Formula  Space group  System  experiment  Theory  Remark  Result
NbLi7O6  R3  -  -  DFT (r2SCAN)  -  a 5.510 Å; lattice parameter c 14.56 Å; ρ_calc 3.091 g/cm³; average nearest-neighbor distance 1.912 Å
CBr2Se4  Pna21  1.5 GPa  CBr2Se4 (Pna21): a = 21.169, b = 4.176, c = 8.496 Å (diffraction, on the paper's own axes)  r²SCAN+D3(BJ)  -  a 20.45 Å; unit-cell parameter b 3.971 Å; lattice parameter c 8.533 Å; ρ_calc 4.676 g/cm³; average nearest-neighbor distance 2.121 Å; shortest C–neighbor distance in the first coordination shell 1.832 Å
PtRh2Sc3  P4/mmm  -1% isotropic strain within the (001) plane  -  DFT (r2SCAN)  -  a 3.196 Å; average nearest-neighbor distance 2.787 Å
tetragonal WO3  P4/ncc  +0.75% uniaxial strain along [001]  unstrained WO3 (P4/ncc): a = 5.288, c = 7.863 Å (diffraction); unstrained WO3 (monoclinic, P21/c): density 7.2 g/cm³  DFT-PBEsol  -  a 5.264 Å; lattice parameter c 7.892 Å; ρ_calc 7.042 g/cm³; average nearest-neighbor distance 1.835 Å; shortest O–neighbor distance in the first coordination shell 1.768 Å; maximum distance from O to its first-shell neighbors 1.902 Å
Sr2Os4GeP3  Amm2  -  -  DFT (r2SCAN)  -  a 5.852 Å; unit-cell parameter b 5.851 Å; lattice parameter c 10.79 Å; ρ_calc 9.900 g/cm³; average nearest-neighbor distance 2.524 Å; shortest Os–neighbor distance in the first coordination shell 2.319 Å
Ir4Mn  C2/m  at 8 GPa  -  DFT-PBEsol  -  a 4.627 Å; unit-cell parameter b 2.669 Å; lattice parameter c 10.88 Å; ρ_calc 20.57 g/cm³; average nearest-neighbor distance 2.599 Å; shortest Mn–neighbor distance in the first coordination shell 2.552 Å
PdPtNiSi3  P4mm  20 GPa  -  DFT (r2SCAN)  -  a 2.856 Å; lattice parameter c 8.847 Å; ρ_calc 10.23 g/cm³; average nearest-neighbor distance 2.467 Å; mean distance between the nickel site and the 8 closest atoms 2.383 Å
In4Al8Fe9  P1  +0.75% isotropic strain within the (100) plane  -  DFT-PBEsol  -  a 6.293 Å; unit-cell parameter b 6.537 Å; lattice parameter c 7.996 Å; ρ_calc 6.456 g/cm³; average nearest-neighbor distance 2.476 Å; shortest In–neighbor distance in the first coordination shell 2.549 Å
Ba3SiCl2  Immm  -  -  DFT (r2SCAN)  -  a 4.796 Å; unit-cell parameter b 6.558 Å; lattice parameter c 13.87 Å; ρ_calc 3.889 g/cm³; average nearest-neighbor distance 3.258 Å
HP-SnAgEr  -  -  a = 7.287, c = 4.456 Å  DFT-PBEsol  doubtful: the differences between the cells may be largely numerical noise or rounding  a 7.263 Å; lattice parameter c 4.516 Å
SO2Cl2  Fdd2  2 GPa  -  HSE06+D3  -  a 9.923 Å; unit-cell parameter b 14.43 Å; lattice parameter c 5.349 Å; ρ_calc 2.340 g/cm³; average nearest-neighbor distance 1.633 Å; shortest O–neighbor distance in the first coordination shell 1.407 Å
Cu3Ni2  Immm  +2% isotropic strain within the (100) plane  -  DFT-PBEsol  -  a 2.444 Å; unit-cell parameter b 3.599 Å; lattice parameter c 12.68 Å; ρ_calc 9.170 g/cm³; average nearest-neighbor distance 2.444 Å; shortest Ni–neighbor distance in the first coordination shell 2.444 Å